PBEsol run on WNiBa2S6 (Fm-3m, No. 225) finished: density of states within about 0.2 eV of the Fermi energy = 0.396 states/eV per atom
PBE run on YInScN3 (P-3m1, No. 164) (remark: doubtful) finished: ε_s = 58.0
RPBE run on Sn4Cu9Ag3 (Pm, No. 6), +1.5% uniaxial deformation along [001] (remark: doubtful) finished: density of states within about 0.4 eV of the Fermi energy = 0.267 states/eV per atom, energy difference ΔE with respect to the unstrained lattice = 0.817 meV/atom
PBE+D3 run on SnGaCaH (P3m1, No. 156) finished: average volume per atom = 20.3 Å³/atom [measured: volume = 20.68 Å³/atom (diffraction)]
PBEsol run on In4N3Cl3 (Cm, No. 8), -0.5% biaxial strain parallel to (001) finished: unit-cell parameter a = 14.32 Å, cell parameter along the b axis = 3.763 Å, c = 7.864 Å, mass density = 4.917 g cm⁻³, average nearest-neighbor distance = 2.211 Å, shortest bond length from Cl to its first coordination sphere = 2.417 Å
PBEsol run on ordered ZnS0.5Se0.5 (P3m1, No. 156), -0.8% biaxial strain parallel to (0001) finished: hole eff. mass (directional harmonic avg.) = 0.333 m_e, energy difference ΔE with respect to the unstrained lattice = 1.353 meV/atom, average in-plane stress (σ_xx + σ_yy)/2 (tensile > 0) = -1.160 GPa
PBE+D3(BJ) run on SnZnO2 (P4mm, No. 99) finished: average volume per atom = 16.8 Å³/atom
GW (G₀W₀@PBE) run on CaCdZnS3 (P3m1) finished: theoretical min. direct gap = 2.542 eV
PBEsol run on GaMn5CrGe (Amm2, No. 38) (remark: doubtful) finished: average volume per atom = 11.6 Å³/atom
PET-MAD-S 1.6 (machine-learned potential) run on HfSi (Cmmm, No. 65) (remark: doubtful: it relaxed to a cell whose proportions differ from the given one's by over 8%; without LO-TO splitting) finished: maximum zone-center phonon frequency (no LO-TO splitting) = 313 cm⁻¹
r2SCAN run on marcasite-type OsSb2, +2% uniaxial deformation along [100] finished: theoretical band-gap energy = 0.43 eV [measured: unstrained OsSb2 (Pnnm): band gap = 0.2 eV]
r2SCAN run on tetragonal ZrOS, -3.6% biaxial strain parallel to (110) finished: perpendicular strain ε_⊥ along the (110) normal = 2.913 %
PBE run on Al2BiLaO6 (R32, No. 155) finished: average volume per atom = 11.1 Å³/atom
LAK run on B20 RuGe (remark: doubtful: it includes the strain energy of another functional's geometry) finished: E_form = -0.26 eV/atom
MS2 run on ScGaO3 (R3c) finished: theoretical min. direct gap = 4.128 eV
PBEsol run on ε-SnAg3 (Pmmn, No. 59), +4.5% (010) biaxial strain, out-of-plane dimension fixed finished: density of states within about 0.2 eV of the Fermi energy = 0.290 states/eV per atom, average in-plane stress (σ_xx + σ_yy)/2 (tensile > 0) = 7.475 GPa